{"formula": "fcc platinum", "case": "(111) slab", "xc": "r2SCAN", "surface formation energy [J/m^2]": 1.7, "measured": "Pt (Fm-3m): mean surface energy = 2.28 J/m² (polycrystal)"}
{"formula": "Mg3Ag2", "sg": "I4/mmm", "xc": "r²SCAN+rVV10", "mean atomic volume [A^3/atom]": 19}
{"formula": "Lu₂Si₂O₇ (lutetium disilicate)", "sg": "C2/m", "xc": "HSE06", "E_f [eV per atom]": -3.3}
{"formula": "NaMgBO3", "sg": "C2/m", "xc": "r2SCAN", "D_calc [g cm⁻³]": 2.97, "E_coh [eV per atom]": 5.54}
{"formula": "barium strontium niobium oxide BaSr₇Nb₁₆O₃₂", "sg": "Cm", "xc": "r²SCANh", "net magnetic moment μ [Bohr magnetons per atom]": 0.0}
{"formula": "Mg₂SeS", "sg": "R-3m", "xc": "HSE06", "calculated lowest direct bandgap [eV]": 3.74}
{"formula": "Ba₂Cd intermetallic", "sg": "I4/mmm", "xc": "r²SCAN+rVV10", "E_f [eV per atom]": -0.3}
{"formula": "Ru2P", "sg": "Pnma", "xc": "r2SCAN", "mean atomic volume [A^3/atom]": 13, "measured": "volume = 13.09 Å³/atom (diffraction)"}
{"formula": "Ti3NiZn2", "sg": "P-3m1", "xc": "r²SCAN+rVV10", "net magnetic moment μ [Bohr magnetons per atom]": 0.4}
{"formula": "BaGaAlS4", "sg": "Fddd", "case": "(111) surface", "xc": "r²SCAN+rVV10", "surface formation energy [J/m^2]": 0.7}
{"formula": "GdHI₂", "sg": "P6₃/mmc", "xc": "r²SCAN+rVV10", "D_calc [g cm⁻³]": 6.33, "formation energy ΔEcp relative to the most competing phases [meV/atom]": -93, "E_coh [eV per atom]": 3.77}
{"formula": "Ti10Ga3Sb3", "sg": "P-62m", "xc": "r2SCAN", "bulk elastic modulus [GPa]": 123}
{"formula": "strontium nickel germanide Sr₂Ni₉Ge", "sg": "Cmmm", "xc": "r2SCAN", "bulk elastic modulus [GPa]": 126}
{"formula": "zirconium nitride Zr₅N₂", "sg": "C2/c", "case": "(11-1) slab", "xc": "r²SCAN+rVV10", "workfunction [eV]": 3.3}
{"formula": "Cd2ZnS3", "sg": "Imm2", "xc": "a fit to the RPA's screening (on r²SCAN's bands)", "inverse screening length μ [Å⁻¹]": 1.25}
{"formula": "Ti3MoB4", "sg": "Pm", "xc": "r2SCAN", "D_calc [g cm⁻³]": 5.64, "formation energy ΔEcp relative to the most competing phases [meV/atom]": -2, "E_coh [eV per atom]": 6.44, "density of states at the Fermi energy [per eV per atom]": 0.39}
{"formula": "Th₂ReAl₃ intermetallic", "sg": "P6₃/mmc", "case": "(21-30) slab", "xc": "r²SCAN+rVV10", "workfunction [eV]": 3.6}
{"formula": "ZrS (zirconium monosulfide)", "sg": "P6₃/mmc", "xc": "r²SCAN+rVV10", "D_calc [g cm⁻³]": 5.82, "formation energy ΔEcp relative to the most competing phases [meV/atom]": 103, "E_coh [eV per atom]": 6.33, "density of states at the Fermi energy [per eV per atom]": 0.41}
{"formula": "Ag₂SnTe₂S", "sg": "Cmc2₁", "xc": "r²SCAN+rVV10", "calculated band gap [eV]": 0.1}
{"formula": "Sc₄Mg₃Cu intermetallic", "sg": "Im-3m", "xc": "r2SCAN", "E_f [eV per atom]": 0.0}
{"formula": "spinel cadmium aluminum selenide", "xc": "r²SCAN+rVV10", "mean atomic volume [A^3/atom]": 23, "measured": "CdAl2Se4 (I-4): volume = 25.20 Å³/atom (diffraction)"}
{"formula": "BaLaInO₄ (barium lanthanum indate)", "sg": "Pca2₁", "xc": "r2SCAN", "E_f [eV per atom]": -2.8}
{"formula": "Ho₄In₃ intermetallic", "sg": "R-3", "xc": "r²SCAN+rVV10", "E_f [eV per atom]": -0.5}
{"formula": "magnesium hafnium nitride MgHf₄N₅", "sg": "I4/m", "xc": "r²SCAN+rVV10", "D_calc [g cm⁻³]": 11.92, "formation energy ΔEcp relative to the most competing phases [meV/atom]": 17, "E_coh [eV per atom]": 7.16, "density of states at the Fermi energy [per eV per atom]": 0.19}